optB88-vdW run on La3CuGeSe7 (P63) finished: ΔHf = -1.47 eV/atom
r2SCAN0 run on In2Li2GeS6 (No. 9) finished: ΔHf = -0.99 eV/atom
vdW-DF2 run on CsCl-type GaRh finished: ΔHf = -0.44 eV/atom [measured: formation enthalpy -146 kJ/mol (give or take 0.024, by direct synthesis calorimetry)]
hybrid DFT (HSE06) run on Ru2CeSi2 (No. 139) finished: ΔHf = -1.07 eV/atom
r2SCAN+D3 run on CdI2-type MgI2 (P-3m1) finished: ΔHf = -1.23 eV/atom [measured: formation enthalpy -1.24 eV/atom (298 K)]
r2SCAN+D4 run on ScNdO3 (No. 62) finished: ΔHf = -3.85 eV/atom
MACE-MPA-0 (a learned potential that was trained on PBE), at its own relaxed structure and not DFT's run on CsCl-type AuEr finished: ΔHf = -0.89 eV/atom
revPBE run on topaz-OH (Al2SiO6H2) (No. 62) finished: ΔHf = -2.20 eV/atom